Calculated properties

formula & space group & system & theory & remark & result & lab value \\
\hline
Ti$_3$Si & P6$_3$/mmc & - & r²SCAN & - & Fermi velocity 2.36 10⁵ m/s & - \\
FePtO$_2$ & R$\bar{3}$m & - & r2SCANh & the magnetic order is undecided & largest atomic moment 3.93 μB; magnetisation 0.00 T; lead of parallel spins over the best other order -18 meV per magnetic atom & - \\
Be3P2 & Ibam & - & HSE & - & complexity factor of the holes in HSE06 0.9; hole mass in HSE06, in the lightest direction 0.25 mₑ; hole mass in HSE06, in the heaviest direction 0.32 mₑ; least vertical distance from the holes' band to the next, near its edge, in HSE06 0.39 eV; assured complexity factor of the holes in HSE06 0.9; assured density-of-states mass of the holes in HSE06 0.25 mₑ & - \\
Mg$_2$TiTaWN$_5$ & P6$_3$mc & - & r²SCAN & - & ratio of the second-greatest to the greatest of the three principal plasma energies 1; share of sunlight that a flat surface absorbs 57 %; transmittance of daylight through a film 10 nm thick 39 %; plasmonic quality −ε1/ε2 at 633 nm 0.00; reflectance at 633 nm 34 %; contrast of the reflectance between polarisations at 633 nm 27 points & - \\
Pt$_2$TeSe & P4$_2$2$_1$2 & - & HSE & - & calculated band gap 0.9 eV & - \\
Na2Cu3Se3 & Cmcm & - & r2SCAN+rVV10 & - & formation energy -0.5 eV per atom & - \\
Zr & Fm$\bar{3}$m & no spin & r²SCAN & - & calculated band gap 0.0 eV & Zr (P63/mmc): band gap 0 eV (a metal, no gap) \\
Na$_2$MgMnF$_6$ & R3 & - & HSE06, on the structure from r2SCAN+U & - & electronic permittivity 1.95 & - \\